DFT results

Within HSE06, barium metaniobate (Pmma) (+2.4% (001) biaxial strain, out-of-plane dimension fixed) is found to have a calculated Eg of 3.1 eV. When unstrained BaNb2O6 (C2221) is measured, the band gap is 3.77 eV (powder, diffuse reflectance).

CoIr2Fe (Pmmn) ((001) biaxial strain, ε = +2%) was studied in PBEsol+SOC, where its calculated Eg equals 0.0 eV.